First-principles data

Within PBE+D3(BJ), monoclinic PtVTe4 [P2/m] (+1.5% uniaxial deformation along [001]) is found to have a density of states N(E) averaged over approximately E_F ± 0.2 eV of 0.558 states/eV per atom, a spin polarisation of the electronic states near the Fermi level of 42.93 %, a largest on-site spin moment of 1.613 μ_B, an E_strain of 0.789 meV/atom and a longitudinal stress in uniaxial tension (+) or compression (−) of 0.697 GPa.

rhombohedral AlVO3 [R32] (under biaxial strain of +1.5% in the (0001) plane) was studied in MACE-MPA-0 (machine-learned potential), where its average volume per atom equals 9.8 Å3/atom.

Within rev-vdW-DF2, orthorhombic cupric chloride [Pnnm] (under biaxial strain of -1% in the (010) plane) is found to have an average volume per atom of 22.4 Å3/atom. Experimentally, unstrained CuCl2 (C2/m) has a volume of 21.92 Å³/atom (diffraction).

orthorhombic ordered In0.75Ga0.25Sb0.5As0.5 [Pmm2] was studied in PET-MAD-S 1.6 (machine-learned potential), where its bulk modulus B_0 equals 50 GPa.

AsSb [Cmc21] was studied in rev-vdW-DF2, where its calculated density equals 6.122 g/cc, its mean nearest-neighbour (NN) spacing equals 2.703 Å, its lattice parameter a equals 4.070 Å, its b-axis length equals 11.64 Å, its c equals 4.504 Å and its mean distance d_avg of the 3 nearest atoms from the Sb site equals 2.724 Å. Experimentally, AsSb (hexagonal, R-3m) has a density of 6 g/cm³ (298 K).

rhombohedral ScAlYLaO6 [R3] was studied in PW91, where its C33 equals 200.0 GPa, its C44 equals 47.45 GPa, its polycrystalline Poisson's ratio ν (Hill average) equals 0.288, its speed of sound (longitudinal, polycrystalline) equals 6.614 km/s, its S-wave velocity of the polycrystalline material equals 3.609 km/s and its Debye temperature derived from elastic moduli equals 495.2 K.

tetragonal ordered ZnS0.25Se0.5Te0.25 [I-4] (+1.5% uniaxial deformation along [100]) was studied in GLLB-SC, where its calculated minimum direct energy gap equals 2.030 eV.

Within GGA-PBEsol, tetragonal ordered Nb0.5Ta0.5W [P4mm] is found to have a bulk modulus B_0 of 255 GPa.

rhombohedral ordered Sc0.8Al0.2N [R-3m] (+3% biaxial (0001) strain at constant perpendicular cell length) was studied in MACE-MPA-0+D3(BJ) (machine-learned potential), where its E_strain equals 31.75 meV/atom and its average of the two in-plane principal stresses (tension taken as positive) equals 14.83 GPa.

orthorhombic ordered AlP0.25As0.5Sb0.25 [Pmm2] was studied in r²SCAN (remark: doubtful: it includes the strain energy of another functional's geometry), where its ΔE_f equals -0.53 eV/atom.

Within PET-OMat-S (machine-learned potential), hexagonal NbTiC2 [P63mc] is found to have an average volume per atom of 12.9 Å3/atom.

Within GLLB-SC, monoclinic InAlScYN4 [Cm] is found to have a calculated minimum direct energy gap of 3.140 eV.